Calculated properties

KAgSiF<sub>6</sub> (F-43m)
functional: PBE+D3(BJ)
ΔH<sub>f</sub>: -2.6 eV/atom

NaLiMn<sub>2</sub>O<sub>4</sub> (P2), -3% [001] uniaxial strain
functional: PBEsol
cell length a: 2.827 Å
lattice parameter b: 5.872 Å
cell parameter along the c axis: 4.715 Å
D<sub>calc</sub>: 4.324 g cm⁻³
average nearest-neighbor distance: 1.966 Å
shortest O–neighbor distance in the first coordination shell: 1.870 Å

BiSbN2Cl2 (Cmmm), at 3 GPa
functional: PBE
cell length a: 7.191 Å
lattice parameter b: 10.05 Å
cell parameter along the c axis: 3.228 Å
D<sub>calc</sub>: 6.118 g cm⁻³
average nearest-neighbor distance: 2.311 Å
shortest N–neighbor distance in the first coordination shell: 2.085 Å

CaAl2S4 (Fd-3m)
functional: vdW-DF-cx
lowest zone-center optical phonon frequency (negative if imaginary): 116.2 cm⁻¹

C54 TiSi2 (Fddd), +0.75% biaxial strain in the (001) plane
functional: WC
V/N: 14 Å³/atom
measured: unstrained TiSi2 (Fddd): volume 14.14 Å³/atom (diffraction)

Sc<sub>2</sub>InGaO<sub>6</sub> (R3), -3% [0001] uniaxial strain
functional: revPBE
conduction-band effective mass: 0.40 m_e

Na<sub>6</sub>SbBi (P-6m2), -1% [0001] uniaxial strain
functional: PBEsol
average transverse strain: 0.075 %

BaSrZr2O6 (Amm2), +2.4% uniaxial strain along [001], other dimensions held
functional: AM05
conduction-band effective mass: 0.55 m_e

CaZnPI (R3m)
functional: PBE
D<sub>calc</sub>: 3.755 g cm⁻³
average nearest-neighbor distance: 2.726 Å
cell length a: 4.097 Å
cell parameter along the c axis: 24.03 Å
mean P-site bond distance (CN = 6): 2.707 Å

BaMnSn<sub>2</sub> (I4/mmm)
functional: PET-OMat-S (machine-learned potential)
lowest zone-center optical phonon frequency (negative if imaginary): 19.15 cm⁻¹

TaReS2Te2 (P-6m2)
functional: PBE
remark: doubtful: it includes the strain energy of another functional's geometry
ΔH<sub>f</sub>: -0.2 eV/atom

GeBiSbS4 (I-4m2)
functional: PBEsol
ΔH<sub>f</sub>: -0.2 eV/atom

BaLaGaO<sub>4</sub> (I4mm)
functional: PBE
directional harmonic mean hole mass ⟨1/m<sub>h</sub>*⟩⁻¹: 1.614 m_e
G<sub>Hill</sub>: 52.15 GPa
VRH-averaged elastic modulus E: 135.6 GPa
elastic stiffness c11: 193.1 GPa
elastic stiffness c12: 78.06 GPa

SnGe (I-4m2), +1% biaxial strain in the (110) plane
functional: PBE
DOS near E<sub>F</sub> (about ±0.2 eV): 0.463 states/eV per atom
mean Fermi velocity ⟨v<sub>F</sub>⟩: 11.95 10⁵ m/s
energy difference ΔE with respect to the unstrained lattice: 1.476 meV per atom
half-trace of the in-plane stress tensor (compression negative): 1.022 GPa

antifluorite dimagnesium stannide (Fm-3m)
functional: optB88-vdW
DOS near E<sub>F</sub> (about ±0.2 eV): 0.080 states/eV per atom
G<sub>Hill</sub>: 29.49 GPa
VRH-averaged elastic modulus E: 71.48 GPa
elastic stiffness c11: 75.12 GPa
elastic stiffness c12: 24.43 GPa
elastic stiffness c44: 32.63 GPa
measured: shear modulus 34.2 GPa (Voigt average from measured stiffnesses), C11 82.4 GPa (sound velocities), C12 20.8 GPa (sound velocities), C44 36.6 GPa (300 K)

MgZnHf<sub>2</sub>O<sub>6</sub> (R3)
functional: PBEsol
V/N: 11 Å³/atom

CdZrSb2 (cadmium zirconium antimonide) (P3m1)
functional: PBE
cell length a: 4.740 Å
cell parameter along the c axis: 6.257 Å
D<sub>calc</sub>: 6.100 g cm⁻³
average nearest-neighbor distance: 2.873 Å

cubic perovskite lead(II) titanate, Pm-3m starting model
functional: PBE
remark: doubtful: it includes the strain energy of another functional's geometry
relative energy vs. the P4mm polymorph: 35.63 meV per atom

rock salt indium(II) selenide
functional: rev-vdW-DF2
compression modulus: 52 GPa
measured: bulk modulus 51.2 GPa (rock-salt, high-pressure phase, extrapolated to zero pressure, powder XRD)

InAlO<sub>3</sub> (R32)
functional: PBEsol
calculated bandgap: 2.5 eV

SnPt<sub>2</sub>Se<sub>6</sub>, freestanding sheet, lattice fixed to that of SnPt<sub>2</sub>S<sub>6</sub>
functional: HSE06
valence band maximum below the vacuum level: 5.7 eV

HfAl (P-6m2), -1% [1-100] uniaxial strain
functional: PBE
calculated bandgap: 0.0 eV

Na<sub>3</sub>F<sub>2</sub>Cl (C2/c)
functional: PET-MAD-S 1.6 (machine-learned potential)
compression modulus: 24 GPa

ordered Si<sub>0.5</sub>Ge<sub>0.125</sub>Sn<sub>0.375</sub> (Cm)
functional: r2SCAN
V/N: 26 Å³/atom

tungsten monophosphide (P6<sub>3</sub>/mmc)
functional: MACE-MPA-0 (machine-learned potential)
V/N: 14 Å³/atom
measured: WP (Pnma): volume 14.39 Å³/atom (diffraction)

omega-titanium, under biaxial strain of -0.8% in the (11-20) plane
functional: LDA
lattice strain Δd/d<sub>0</sub> of the (11-20) planes: 0.680 %

cubic K2SnBr6 (Fm-3m), at 2 GPa
functional: LDA
V/N: 28 Å³/atom

Hf<sub>2</sub>Ir<sub>3</sub>Pt<sub>3</sub>B<sub>2</sub> (P4mm)
functional: PBE
V/N: 15 Å³/atom

ordered Mg<sub>0.5</sub>Cd<sub>0.5</sub>Se (R3m), under biaxial strain of -0.5% in the (10-10) plane
functional: PBE
cell parameter along the c axis: 20.96 Å
D<sub>calc</sub>: 4.343 g cm⁻³
average nearest-neighbor distance: 2.614 Å
shortest Se–neighbor distance in the first coordination shell: 2.591 Å
d<sub>max</sub> from Se to its first coordination shell: 2.673 Å
lattice strain Δd/d<sub>0</sub> of the (10-10) planes: 0.499 %

zinc blende Sn<sub>0.5</sub>Si<sub>0.5</sub>
functional: PBE+D3
V/N: 28 Å³/atom

Y<sub>3</sub>InC (Pm-3m), +2.4% (110) biaxial strain, out-of-plane dimension fixed
functional: r2SCAN
energy difference ΔE with respect to the unstrained lattice: 16.99 meV per atom
half-trace of the in-plane stress tensor (compression negative): 4.597 GPa

LiBS2 (P3m1), +2% uniaxial strain along [0001], other dimensions held
functional: PBEsol
calculated bandgap: 0.7 eV